{"formula": "LiNbOsSn", "sg": "F-43m", "xc": "r²SCAN", "theoretical direct gap Eg,dir [eV]": 1.560}
{"formula": "Mg3Cd2ZnTe6", "sg": "P-4m2", "xc": "HSE", "theoretical direct gap Eg,dir [eV]": 2.334, "orientationally averaged effective hole mass (harmonic average) [m₀]": 0.331}
{"formula": "C18H8N4O2", "sg": "P2_1/c", "case": "external pressure of 1 GPa", "xc": "LDA", "theoretical direct gap Eg,dir [eV]": 1.091}
{"formula": "C2N2", "sg": "Pbca", "case": "+2% (001) biaxial strain", "xc": "HSE06+D3", "theoretical direct gap Eg,dir [eV]": 6.275}
{"formula": "Mg2Hg2S3Se", "sg": "Cmm2", "case": "with the lattice vectors of Mg2Cd2S3Se", "xc": "B1WC", "theoretical direct gap Eg,dir [eV]": 1.873}
{"formula": "anorpiment (As2S3)", "case": "external pressure of 2 GPa", "xc": "HSEsol", "theoretical direct gap Eg,dir [eV]": 2.577, "median of the optical transition energies [eV]": 5.773, "observed": "As2S3 (phase not stated) at ambient pressure: smallest direct gap = 2.9 eV (single crystal, 10 K, strong direct-transition edge, optical absorption)"}
{"formula": "AlBSb2", "sg": "R3m", "xc": "HSE", "remark": "doubtful", "theoretical direct gap Eg,dir [eV]": 0.413}
{"formula": "AsSeBr", "sg": "P3m1", "xc": "HSEsol", "theoretical direct gap Eg,dir [eV]": 1.654, "median of the optical transition energies [eV]": 3.869}
{"formula": "Pb4SnS4Te", "sg": "R3m", "xc": "r2SCAN+rVV10", "theoretical direct gap Eg,dir [eV]": 0.450}
{"formula": "Be2Hg3S4Se", "sg": "Imm2", "xc": "r²SCAN", "theoretical direct gap Eg,dir [eV]": 0.770}
{"formula": "HfNb3O6", "sg": "R-3", "xc": "OFR2", "theoretical direct gap Eg,dir [eV]": 1.316}
{"formula": "As2SeS2O2", "sg": "C2/c", "xc": "CAM-B3LYP", "theoretical direct gap Eg,dir [eV]": 4.555}
{"formula": "H8N2ClF", "sg": "F-43m", "case": "external pressure of 2.5 GPa", "xc": "HSE", "theoretical direct gap Eg,dir [eV]": 7.525}
{"formula": "Ruddlesden-Popper Ba2SnO4", "sg": "I4/mmm", "case": "+3% shear strain between [110] and [001]", "xc": "r²SCAN", "theoretical direct gap Eg,dir [eV]": 3.752}
{"formula": "rock-salt RbF", "sg": "Fm-3m", "xc": "HSE06@PBE", "theoretical direct gap Eg,dir [eV]": 7.964, "observed": "band gap = 10.3 eV (rock salt, mostly low-temperature values)"}
{"formula": "C3H6N8", "sg": "P-1", "case": "external pressure of 1.5 GPa", "xc": "HSE06+D3(BJ)", "theoretical direct gap Eg,dir [eV]": 5.264}
{"formula": "CaZrPb2O6", "sg": "F-43m", "xc": "HSEsol+SOC", "theoretical direct gap Eg,dir [eV]": 3.816, "median of the optical transition energies [eV]": 7.423}
{"formula": "Y5AgSe8", "sg": "I-4", "xc": "GGA-PBEsol", "theoretical direct gap Eg,dir [eV]": 1.610}
{"formula": "C10H12N2", "sg": "P2_1/c", "xc": "PBEsol+D3(BJ)", "theoretical direct gap Eg,dir [eV]": 4.020}
{"formula": "CdCN2", "sg": "R-3m", "case": "under biaxial strain of -2.4% in the (0001) plane, other dimensions fixed", "xc": "vdW-DF-cx", "theoretical direct gap Eg,dir [eV]": 2.596}
{"formula": "La4SeS3O4", "sg": "Cm", "case": "external pressure of 4 GPa", "xc": "HSE06@PBE", "theoretical direct gap Eg,dir [eV]": 2.851}
{"formula": "HfTiS2Se2", "sg": "P-3m1", "case": "+0.5% biaxial strain in the (0001) plane", "xc": "HSE06+D3(BJ)", "remark": "doubtful", "theoretical direct gap Eg,dir [eV]": 0.385}
{"formula": "Ca2Sr2SiGe", "sg": "P-4m2", "case": "at 3 GPa", "xc": "HSE", "theoretical direct gap Eg,dir [eV]": 0.765}
{"formula": "Ga6BAs7", "sg": "R3m", "case": "with the lattice vectors of Al6BAs7", "xc": "GW (G0W0 from r2SCAN)", "theoretical direct gap Eg,dir [eV]": 0.657}
{"formula": "SrPb2N2", "sg": "P-3m1", "case": "with the lattice vectors of SrCa2N2", "xc": "HSEsol", "theoretical direct gap Eg,dir [eV]": 0.647}
{"formula": "Sn4S3Se", "sg": "Amm2", "case": "at 3 GPa", "xc": "PBE0", "theoretical direct gap Eg,dir [eV]": 1.468, "observed": "SnS0.75Se0.25 (alloy, orthorhombic, Pnma): smallest direct gap = 1.2 eV (film, UV-Vis transmission)"}
{"formula": "C4Cl3CoO4Ge", "sg": "R3", "case": "with the lattice vectors of C4Cl3CoO4Si", "xc": "r2SCAN+rVV10+SOC", "theoretical direct gap Eg,dir [eV]": 3.310}
{"formula": "HgGaAlSe3Te", "sg": "P1", "xc": "GGA-PBEsol", "theoretical direct gap Eg,dir [eV]": 1.098}
{"formula": "InWN3", "sg": "Pmc2_1", "case": "+3% (001) biaxial strain", "xc": "HSE", "theoretical direct gap Eg,dir [eV]": 2.101, "median of the optical transition energies [eV]": 4.635}
{"formula": "CdS", "sg": "R-3m", "xc": "HSE06+D3", "theoretical direct gap Eg,dir [eV]": 2.039, "GH [GPa]": 8.85, "Hill-averaged Young's modulus [GPa]": 24.16, "elastic stiffness c11 [GPa]": 97.03, "elastic stiffness c12 [GPa]": 55.94, "elastic stiffness c13 [GPa]": 6.27, "observed": "CdS (hexagonal, P63mc): shear modulus = 15 GPa (polycrystal, 293 K), Young's modulus = 42 GPa (polycrystal, 293 K); CdS (wurtzite, P63mc): band gap = 2.42 eV (at Γ)"}
{"formula": "La2MoO6", "sg": "I-42m", "case": "external pressure of 3 GPa", "xc": "r²SCAN", "theoretical direct gap Eg,dir [eV]": 3.998, "observed": "La2MoO6 (I-42m) at ambient pressure: band gap = 3.65 eV (powder, absorption edge from reflection spectrum)"}
{"formula": "InSe", "sg": "C2/m", "xc": "r2SCAN+D3(BJ)", "remark": "doubtful: it relaxed to a cell whose proportions differ from the given one's by over 8%", "theoretical direct gap Eg,dir [eV]": 1.628, "observed": "InSe (rhombohedral, R3m): smallest direct gap = 1.35 eV"}